Simulation summary

formula; space group; case; theory; remark; result; experiment
(3 3 1) Ga4As3N surface; P-43m, no. 215; -; r2SCAN+rVV10; -; surface energy σ 0.88 J/m²; -
ScTe; P63/mmc; (10-10) surface; r2SCAN+rVV10; -; work function 3.54 eV; -
In3AsSe6; P-1, no. 2; -; r2SCAN+rVV10; -; volume 27.5 Å^3/atom; -
ZnMoN2; P63mc, no. 186; point defect Co_i; r2SCAN meta-GGA; -; "binding energy for single-Co insertion -3.89 eV; ΔV_rel(Co_i) 9.1 Å³; net spin moment change of the simulation cell after inserting one cobalt atom 1.14 μ_B"; -
Zr5As2Te4; R-3m, no. 166; -; vdW-DF3-opt2; -; volume 24.1 Å^3/atom; -
Rh2AlGe2; P-3m1, no. 164; -; r2SCAN meta-GGA; -; net spin moment 0.00 μB/atom; -
BaPd2S4; P21/m, no. 11; -; r2SCAN meta-GGA; -; volume 23.4 Å^3/atom; -
ordered ZnSe0.875S0.125; F-43m, no. 216; point defect Cu_Zn; r2SCAN, against HSE06's band edges; -; "acceptor level above the VBM 1.12 eV; energy separation between the deepest defect level and the nearest band edge 1.12 eV"; -
vacancy-ordered double perovskite Cs2HfBr6; Fm-3m, no. 225; -; r2SCAN meta-GGA; -; volume 36.7 Å^3/atom; -
V3S4; C2/m; -; r2SCAN meta-GGA; -; volume 16.6 Å^3/atom; volume 15.62 Å³/atom (diffraction)
NdRhBr; R-3m, no. 166; -; rev-vdW-DF2; 4f moments left out; net spin moment 0.00 μB/atom; -
CaY2S4; Pnma, no. 62; -; a hybrid's calculation of manganese's light (HSE06 ΔSCF on r2SCAN+U's structure, scaled to measurement); -; emission energy Eem of Mn²⁺ 2.181 eV; -
claudetite II (As2O3); P21/c; (010) surface; the study of adsorption in HSE06+D4 (starting from r2SCAN+U's structures); -; CO adsorption energy (HSE06+D4) -0.13 eV; -
Sc2SiSe; I41/amd; elements: metals; r2SCAN+rVV10; -; formation energy E_f of the most favorable swap defect between two different elements 7.38 eV; -
(11-20) λ-WFe2 surface; -; -; RPBE; -; H adsorption energy (RPBE) -0.564 eV; -
(1 2 3) Ca3Cd3Ga8 surface; Immm, no. 71; -; r2SCAN meta-GGA; -; surface energy σ 0.73 J/m²; -
BaPt; P63/mmc; -; DFT (PBEsol); -; "theoretical density 9.44 g/cm3; energy relative to competing phases -34 meV per atom; N(EF) 0.24 per eV per atom"; -
(0 0 1) Mn3Ni12Sb surface; P4/mmm, no. 123; -; RPBE; -; "H adsorption energy (RPBE) -0.219 eV; RPBE-calculated adsorption energy E_ads for CO -1.11 eV; RPBE adsorption energy of H relative to that of CO 0.90 eV"; -
CaB6O10; P21/c, no. 14; -; r2SCAN meta-GGA; -; "elongation of the equilibrium crystal shape 1.031; equilibrium morphology flatness 1.25; fractional area of the dominant set of symmetry-equivalent faces on the Wulff polyhedron 55 %; Wulff-averaged surface energy 0.66 J/m²; energy of formation of a 5 nm nanocrystal -2.671 eV per atom; Wulff crystal sphericity 0.83"; -
(1 1 1) La2Pd3Ga2 surface; Cmcm, no. 63; -; r2SCAN meta-GGA; -; surface energy σ 1.14 J/m²; -
(0001) ScInS2 surface; P63/mmc, no. 194; -; r2SCAN meta-GGA; -; surface energy σ 0.07 J/m²; -
TiNiIr2; P4/mmm; (111) surface; r2SCAN meta-GGA; -; Ead of F using r²SCAN -1.276 eV; -
Cu2HgSiTe3S; Cm, no. 8; point defect Na_i; the study of a defect (r2SCAN+rVV10, against HSE06's band edges); -; "mid-gap defect formation energy in the most favourable chemical-potential limit 1.31 eV; formation energy of the interstitial with the Fermi level at midgap, referenced to the pure element -0.71 eV"; -
Ti3Rh2; P4/mmm; -; r2SCAN meta-GGA; -; "theoretical density 7.67 g/cm3; energy relative to competing phases 70 meV per atom; cohesive energy (E_coh) 5.64 eV per atom; N(EF) 0.92 per eV per atom"; -
skutterudite CoSb3; -; no spin; r2SCAN+rVV10; -; volume 22.9 Å^3/atom; CoSb3 (Im-3): volume 23.69 Å³/atom (diffraction)
(1 0 0) UAl4 surface; Imma, no. 74; -; r2SCAN meta-GGA; -; work function 3.75 eV; -
Hf3GeN; Cmcm, no. 63; -; r2SCAN meta-GGA; -; "elongation of the equilibrium crystal shape 1.23; equilibrium morphology flatness 1.03; fractional area of the dominant set of symmetry-equivalent faces on the Wulff polyhedron 52.7 %; Wulff-averaged surface energy 1.90 J/m²; energy of formation of a 5 nm nanocrystal -0.963 eV per atom; Wulff crystal sphericity 0.91"; -
Pd4Zn; R-3m; -; r2SCAN meta-GGA; the magnetic order is undecided; net spin moment 0.12 μB/atom; -
LaNiBN; P4/nmm; -; r2SCAN meta-GGA; -; computed Eg 0.00 eV; band gap 0 eV (a metal, no gap)
(1 1 0) Nb3Al2C surface; P4132, no. 213; -; the study of adsorption in HSE06+D4 (starting from r2SCAN's structures); -; HSE06+D4 adsorption energy of oxygen -1.96 eV; -
Hf3Se5; P31m; -; r2SCAN+D4; -; "theoretical density 6.97 g/cm3; energy relative to competing phases 260 meV per atom; N(EF) 0.46 per eV per atom"; -
Hg2CdTe3; Cc, no. 9; point defect Ar_i; r2SCAN+rVV10; -; "binding energy for single-Ar insertion -1.58 eV; ΔV_rel(Ar_i) 24.9 Å³; net spin moment change of the simulation cell after inserting one argon atom 0.00 μ_B"; -